Computed values

| formula | space group | method | remark | calculated electronic band gap [eV] | expt. |
|---|---|---|---|---|---|
| Fe12Ga5GeV6 | Pmmm | r²SCAN | - | 0.00 | - |
| BiCoO6Y | P-1 | r²SCAN+U+rVV10 | - | 1.28 | - |
| MgBe5N4 | R3m | HSE06 | - | 3.62 | - |
| corundum-type In2O3 | - | HSE06 | - | 2.74 | band gap 3.0 eV (corundum type, approximate) |
| Cs6K2AuTl11 | R-3c | HSE06 | - | 0.75 | - |
| Co2Ni6Si2V | Immm | PBEsol | - | 0.00 | - |
| Ag2MoPtTe6 | P3m1 | r²SCAN+rVV10 | - | 0.00 | - |
| Rb2PbSn | C2/c | HSE06 | - | 0.91 | - |
| AuCs | I41/acd | HSE06 | - | 1.26 | AuCs (Pm-3m): optical gap 2.6 eV (optical absorption) |
| O3Te | P41212 | DD-r²SCANH with spin-orbit coupling | - | 3.25 | O3Te (VF3-type rhombohedral (phase I, beta-O3Te), R-3c): band gap 3.25 eV (powder) |
| YGaO2 | P21/m | r²SCAN | - | 0.00 | - |
| CoGa2PtTe6 | P-31m | r²SCAN+rVV10 | - | 0.00 | - |
| Hf2N2O | R-3m | HSE06 | - | 2.88 | - |
| Co4La4Tl | Cmc21 | r²SCAN | - | 0.00 | - |
| O6RuZr2 | Pbcn | r²SCAN | - | 0.32 | - |
| BaTiP2 | Cmcm | r²SCAN | - | 0.00 | - |
| Sb2Sn2Zn | I41/amd | r²SCAN+rVV10 | - | 0.00 | - |
| Sc2TiO5 | Cm | HSE06 | - | 4.85 | - |
| Li7PS2 | R-3 | HSE06 | - | 1.58 | - |
| IrN3O6 | R3 | r²SCAN | - | 3.05 | - |
| As2CaMn2 | I4/mmm | HSE06 | - | 0.71 | - |
| Sb2Se5W | P312 | r²SCAN+rVV10 | - | 0.68 | - |
| defect chalcopyrite Al2Se4Zn | - | DD-RSH-CAM with spin-orbit coupling | - | 3.77 | band gap 3.52 eV (at 13 K, by optical spectroscopy, on a single crystal) |
| DyFeO3 | R3c | r²SCAN | 4f levels left out | 2.02 | DyFeO3 (Pnma): band gap 2.1 eV (nanostructure) |
| AlBO3 | P-3m1 | HSE06 | - | 7.09 | - |
| bixbyite O3Y2 | - | r²SCANh | - | 5.48 | band gap 5.5 eV (bixbyite) |
| NaMgTiTaO6 | P21 | PBEsol | - | 2.82 | - |
| Cu2Nd2O5 | Pbam | HSE06 | 4f levels left out | 3.19 | - |
| orthorhombic F6Te | - | r²SCAN+rVV10 | - | 5.60 | - |
| Lu2MgO6Sn | P21/c | an optimally tuned hybrid with spin-orbit coupling | - | 6.63 | - |
| Ag2NbS4Ti | P63/mmc | r²SCAN+rVV10 | - | 0.00 | - |
| Ga5P3SSe2 | Pmm2 | r²SCAN | - | 1.76 | - |